Calculated properties

HSEsol run on Ba2 O12 Pb1 Sn1 Sr2 Zr2 (P-4m2) finished: calculated VBM–CBM gap = 3.8 eV
PBEsol run on Nb1 O4 Ti1(100) (Cmmm), 16.6 Å thick film finished: calculated VBM–CBM gap = 0.0 eV
HSE06@PBE run on As1 Ca3 O8 P1 (R3m) finished: calculated VBM–CBM gap = 6.5 eV
GLLB-SC run on CdZnTe2, (11-20) film, about 9 Å thick ({110} on the underlying cubic axes), with S for the outermost Te finished: calculated VBM–CBM gap = 2.5 eV
HSE06@PBE run on BaCaF4 (R-3m), (11-20) surface, 8.4 Å film finished: calculated VBM–CBM gap = 7.5 eV
PBEsol run on ordered Si0.5Ge0.5O2 (I-4m2) finished: calculated VBM–CBM gap = 4.1 eV
HSE06 run on ordered LiTa0.25Nb0.75O3 (R3) finished: calculated VBM–CBM gap = 4.9 eV [measured: LiTa0.25Nb0.75O3 (alloy, R3c): band gap = 4.1 eV (diffuse reflectance)]
HSE06@PBE run on Al1 As2 Ga2 Sb1(100) (Pmn21), 4.1 Å thick film finished: calculated VBM–CBM gap = 2.2 eV
SCAN run on rock-salt YN(110) (Fm-3m), 5.2 Å thick film finished: calculated VBM–CBM gap = 0.0 eV [measured: bulk YN (Fm-3m): band gap = 1.5 eV]
WC run on ordered In0.5Ga0.5Se0.5Te0.5, 2D form finished: calculated VBM–CBM gap = 0.6 eV
HSE06@PBE run on As2 Se3 (P21/c) finished: calculated VBM–CBM gap = 1.6 eV [measured: band gap = 1.99 eV (an indirect gap, at 10 K, by electroabsorption, on a single crystal)]
r2SCAN+rVV10 run on stishovite (SiO2) (P42/mnm), (100) facet, 4.2 Å thick film finished: calculated VBM–CBM gap = 5.4 eV [measured: bulk SiO2 (P42/mnm): optical gap = 8.75 eV (single crystal, 290 K, optical absorption threshold)]
PBE run on Ca2 O1 Se1 (P4/mmm) finished: calculated VBM–CBM gap = 2.0 eV
PBEsol run on O1 Rb2(10-11) (R-3m), 10.9 Å thick film finished: calculated VBM–CBM gap = 0.4 eV
PBE run on Co2 Mo1 Nb3(110) (Fmm2), 8.5 Å thick film finished: calculated VBM–CBM gap = 0.0 eV
LDA run on B1 Ta2 (I4/mcm) finished: calculated VBM–CBM gap = 0.0 eV [measured: band gap = 0 eV (C16 (Al2Cu type), a metal, no gap)]
HSE06@PBE run on O1 Sn1 (Pmn21), 2D form, 2 monolayers finished: calculated VBM–CBM gap = 2.9 eV [measured: O1 Sn1 (P4/nmm): optical gap = 4.2 eV (nanostructure, 1 layer, electron energy-loss onset)]
LDA run on B1 In1 N1 Sb1(11-20) (R3m), 9.0 Å thick film finished: calculated VBM–CBM gap = 0.0 eV
HSE06@PBE run on Bi1 Sb1 Te3 (R3m), 2D form, 2 monolayers finished: calculated VBM–CBM gap = 0.7 eV
HSE06@PBE run on HfGeO4 (Cmmm), (100) surface, 6.6 Å film finished: calculated VBM–CBM gap = 3.1 eV
GLLB-SC run on α-HgI2 (P42/nmc), 2D form, 3 monolayers finished: calculated VBM–CBM gap = 2.5 eV [measured: bulk HgI2 (tetragonal (red), P42/nmc): band gap = 2.1 eV (single crystal)]
HSEsol run on tetragonal scheelite BiVO4 finished: calculated VBM–CBM gap = 3.2 eV
PBEsol run on CsCl-type TiOs(110), 13.0 Å thick film finished: calculated VBM–CBM gap = 0.0 eV [measured: bulk TiOs (B2, Pm-3m): band gap = 0 eV (a metal, no gap)]
optB86b-vdW run on N1 W1(10-10) (P63mc), 10.1 Å thick film finished: calculated VBM–CBM gap = 0.0 eV